{"compound": "HfSe2", "system": "sheet, -0.8% in-plane biaxial strain", "method": "DFT-HSE06", "calculated widest gap near the Fermi level [eV]": 1.030, "calculated gap between filled and empty levels [eV]": 1.030}
{"compound": "InNi2La2", "space_group": "#127", "expt.": "a = 7.645, c = 3.891 Å (tetragonal Mo2FeB2 type, single crystal, powder XRD)", "method": "DFT-r2SCAN", "lattice constant a [Å]": 7.627, "lattice constant c [Å]": 3.868, "density [g/cm³]": 7.527, "mean distance to the nearest neighbour [Å]": 2.799, "shortest distance between two atoms [Å]": 2.534}
{"compound": "Cs2TeBrCl5", "space_group": "#107", "method": "DFT-PBEsol", "hole mass (harmonic mean over directions) [m_e]": 1.848, "shear modulus (Hill average) [GPa]": 6.27, "Young's modulus (Hill average) [GPa]": 15.83, "highest zone-centre vibration of the computed cell [cm⁻¹]": 270.4, "energy of mixing from Cs2TeCl6 and Cs2TeBr6 in the Fm-3m structure [meV/atom]": 2.275, "Poisson's ratio (Hill average)": 0.262}
{"compound": "WGeSi", "space_group": "Cm", "method": "PET-OMat-S (machine-learned potential)", "remark": "without LO-TO splitting", "top optical phonon [cm-1]": 376}